crystal, symmetry, case, functional, remark, result, measured
tetragonal TaRh₂Ga, "P4/mmm, #123", -, hybrid DFT (HSE06), -, density of states N(E) averaged over approximately E_F ± 0.2 eV 0.378 states/eV per atom; average band velocity magnitude at E_F 7.460 10⁵ m/s, -
zinc-blende CdTe, "F4̄3m, #216", "tungsten atom occupying a cadmium lattice site, 1 out of 16", hybrid DFT (HSE06), doubtful, computed maximum bandgap in the neighbourhood of the Fermi energy 1.395 eV; computed HOMO-LUMO gap 0.321 eV, "undoped CdTe (zinc blende, F-43m): band gap 1.5 eV"
tetragonal CuInTe₂, "I4̄2d, #122", "titanium atom occupying a copper lattice site, 1 out of 8", hybrid DFT (HSE06), "doubtful: the moment doesn't fit the electron count, so bands are partly filled on this k-mesh", computed maximum bandgap in the neighbourhood of the Fermi energy 0.951 eV; computed HOMO-LUMO gap 0.000 eV; total spin moment per cell 2 Bohr magnetons; largest on-site spin moment 1.543 Bohr magnetons, undoped CuInTe2 (I-42d): band gap 0.95 eV
Sc10Sn3Sb3, P-62m, "neutral Sb vacancy, 32-atom cell, from the pure elements", r2SCAN+SOC, doubtful: it includes the strain energy of another functional's geometry, ΔE_f 4.17 eV, -
tetragonal Zr₂NbCN₂(110) slab, "I4/mmm, #139", 9.0 Å thick film, TM, -, work function 2.60 eV, -
monoclinic RbSmC₂O₆, "C2/c, #15", -, r2SCAN+SOC, -, largest on-site spin moment 4.808 Bohr magnetons; largest absolute orbital contribution to an atom's magnetic moment 0.620 Bohr magnetons, -
tetragonal NbWMo₂Si₈, "I4/mmm, #139", "neutral vacant silicon site (next to 4 Mo, 5 Si and 1 W), 24-atom simulation cell", DFT (r2SCAN), -, average nearest-neighbor outward relaxation at the defect site 0.000 Å; largest host-atom relaxation distance 0.120 Å, -
monoclinic Sc₅SiS₅(100) slab, "C2/m, #12", 5.5 Å thick film, r2SCAN+D3(BJ), -, density of states N(E) averaged over approximately E_F ± 0.2 eV 0.258 states/eV per atom, -
trigonal Pt₅S₃Se₆Te, "P3m1, #156", "neutral sulfur self-interstitial, relative to the pure elements, supercell of 45 atoms", vdW-DF2, doubtful: it includes the strain energy of another functional's geometry, ΔE_f 2.43 eV, -
hexagonal Ca₃PdAl₃Ge₂(101̄0) slab, "P6̄2m, #189", 12.0 Å thick film, r2SCAN+SOC, -, density of states N(E) averaged over approximately E_F ± 0.2 eV 0.513 states/eV per atom, -
Mg2SiO4, Fddd, "(001) surface, 5.4 Å film", HISS, -, E_vac − E_CBM 2.78 eV, -
trigonal Ta₂NbCN₂, "P3m1, #156", "oxygen atom occupying a nitrogen lattice site (next to 6 Ta), 1 out of 8", DFT-PBEsol, -, substitution energy -1.44 eV, -
orthorhombic TiVO₄(010) slab, "Pmc2₁, #26", 8.7 Å thick film, DFT-PBEsol, -, density of states N(E) averaged over approximately E_F ± 0.2 eV 0.201 states/eV per atom; electron spin polarization in an energy window around E_F 98.11 %; largest on-site spin moment 0.762 Bohr magnetons, -
SrY2Te4, Cmcm, "(010) surface, 14.2 Å film", DFT (r2SCAN), -, IP 5.33 eV, -
rhombohedral Ti₃Al₂, "R3̄m, #166", "niobium atom occupying a titanium lattice site (next to 7 Al and 7 Ti), 1 out of 21", DFT-PBEsol, -, density of states N(E) averaged over approximately E_F ± 0.4 eV 0.943 states/eV per atom; electron spin polarization in an energy window around E_F -1.25 %; total spin moment per cell 5.306 Bohr magnetons; largest on-site spin moment 0.416 Bohr magnetons, -
half-Heusler NbIrGe, "F4̄3m, #216", "neutral iridium-on-germanium antisite, relative to the pure elements, supercell of 48 atoms", hybrid DFT (HSE06), doubtful: it includes the strain energy of another functional's geometry, ΔE_f 4.26 eV, -
Sr2PdAl, R3m, "neutral Al-on-Pd antisite, 28-atom cell, from the pure elements", DFT-PBEsol, -, ΔE_f 1.22 eV, -
orthorhombic Pd₃Cu₂Au₃, "Amm2, #38", -, OFR2, -, computed VBM–CBM gap 0.00 eV, -
tetragonal Mo₅Cr₄, "I4/mmm, #139", "tungsten atom occupying a molybdenum lattice site (14-fold site), 20% W substitution", r2SCAN+rVV10, -, density of states N(E) averaged over approximately E_F ± 0.4 eV 0.658 states/eV per atom, -
tetragonal Ti₄Nb₄Zn(100) slab, "I4/mmm, #139", 14.0 Å thick film, DFT-PBEsol, -, density of states N(E) averaged over approximately E_F ± 0.2 eV 1.262 states/eV per atom, -
tetragonal TiTe, "I4₁md, #109", "neutral vacant tellurium site, 36-atom cell, Ti-rich growth conditions", MS0, doubtful: it includes the strain energy of another functional's geometry, ΔE_f 2.53 eV, -
tetragonal In₆GaBi, "P4/mmm, #123", "mercury atom occupying an indium lattice site (next to 4 Ga and 8 In), 1 out of 24", hybrid DFT (HSE06), doubtful, density of states N(E) averaged over approximately E_F ± 0.4 eV 0.378 states/eV per atom, -
orthorhombic ZrNbSb(100) slab, "Pnma, #62", 14.7 Å thick film, r2SCAN+SOC, -, work function 2.98 eV, -
orthorhombic Zr₃GaO, "Cmcm, #63", "neutral vacant oxygen site, relative to the pure elements, supercell of 30 atoms", DFT (r2SCAN), -, ΔE_f 6.04 eV, -
Ir4CuAl5, P4/mmm, -, r2SCAN+rVV10, -, density of states N(E) averaged over approximately E_F ± 0.4 eV 0.217 states/eV per atom, -
monoclinic Sr₂PdNiAs₄, "Pm, #6", -, vdW-DF3-opt2, -, density of states N(E) averaged over approximately E_F ± 0.4 eV 0.388 states/eV per atom, -
rhombohedral RuNi₄Si₁₀, "R3̄m, #166", "germanium atom occupying a silicon lattice site (site 4 of 5), 10% Ge substitution", hybrid DFT (HSE06), -, density of states N(E) averaged over approximately E_F ± 0.4 eV 0.202 states/eV per atom, -
trigonal Y₃NiIn₃Si₂, "P31m, #157", "neutral yttrium self-interstitial, relative to the pure elements, supercell of 27 atoms", DFT-PBEsol, -, ΔE_f 4.25 eV, -
cubic Mg₃ZnN, "Pm3̄m, #221", -, PET-MAD-S 1.6 (machine-learned potential), -, G_Hill 50.70 GPa; Young's modulus (Voigt–Reuss–Hill average) 124.3 GPa; elastic stiffness c11 128.5 GPa; elastic stiffness c12 49.29 GPa; elastic stiffness c44 59.80 GPa; highest Γ-point phonon frequency of the simulation cell 500.4 cm-1, -
tetragonal RbMoPO₅Cl(100) slab, "P4/nmm, #129", 12.9 Å thick film, SOGGA, -, E_vac − E_CBM 4.38 eV, -
tetragonal TaNbPd(100) slab, "P4/nmm, #129", 6.5 Å thick film, hybrid DFT (HSE06), -, computed VBM–CBM gap 0.00 eV, -
hexagonal Mg₄PtPdGe₂, "P6̄m2, #187", -, MS-B86bl, doubtful: it includes the strain energy of another functional's geometry, E_f -0.55 eV/atom, -